First-principles data

[r2SCAN] ZrGeTe (P4/nmm): E_form = -0.89 eV/atom
[r2SCAN] LuAcPt (I4/mmm): E_form = -0.91 eV/atom
[r2SCAN] ScMg3 (P63/mmc): E_form = -0.03 eV/atom
[r2SCAN] AuMo6S8 (R-3): E_form = -0.73 eV/atom
[r2SCAN] beta-ThAs2: E_form = -1.21 eV/atom
[r2SCAN] NaTaO3 (R-3): E_form = -2.87 eV/atom [experiment: NaTaO3 (orthorhombic perovskite, Pnma): formation enthalpy = -1378 kJ/mol (powder, 298 K, oxide melt solution calorimetry with thermochemical cycle)]
[r2SCAN+rVV10] CaHg2F6 (I4/mmm): E_form = -2.53 eV/atom
[r2SCAN+U] Ca2Ni3O8 (C2/m): E_form = -1.59 eV/atom
[r2SCAN+rVV10] TaSb (P-6m2): E_form = 0.00 eV/atom
[r2SCAN] Ni21Sn2B6 (Fm-3m): E_form = -0.26 eV/atom
[r2SCAN+rVV10] NbFeAs (Pnma): E_form = -0.41 eV/atom
[r2SCAN] MgNiSi (P4/nmm): E_form = -0.39 eV/atom
[r2SCAN] CsBaScGe2O7 (P-1): E_form = -2.57 eV/atom
[r2SCAN+rVV10] RbSnBr2Cl (Pnma): E_form = -1.45 eV/atom
[r2SCAN] Cu5Ga (Pmmn): E_form = -0.08 eV/atom
[vdW-DF3-opt2] CsCl-type CsBr (Pm-3m): E_form = -1.86 eV/atom [experiment: formation enthalpy = -94.3 kcal/mol (CsCl type, 298 K)]
[r2SCAN] Co2GaAl (Fm-3m): E_form = -0.36 eV/atom
[r2SCAN+rVV10] RbInCl2F2 (P4/mmm): E_form = -2.38 eV/atom
[r2SCAN] MgIn2Ga2O7 (P63mc): E_form = -2.13 eV/atom
[r2SCAN] Li2BaO2 (Pnma): E_form = -2.21 eV/atom
[r2SCAN] Mg3Pd13Sb2 (I4/mmm): E_form = -0.50 eV/atom
[r2SCAN] HfSn2 (P6222): E_form = -0.26 eV/atom
[r2SCAN] Rb3Li5GeO6 (Cccm): E_form = -1.87 eV/atom
[r2SCAN] Li3Ca3Cu2P2 (R3m): E_form = -0.69 eV/atom